How well do first-principles methods describe C10H24Cl4CuN4S2 (P-1)?

Volume
- calculated, r²SCAN+rVV10: 10.15 Å³/atom
- lab: 10.72 Å³/atom (293 K, diffraction)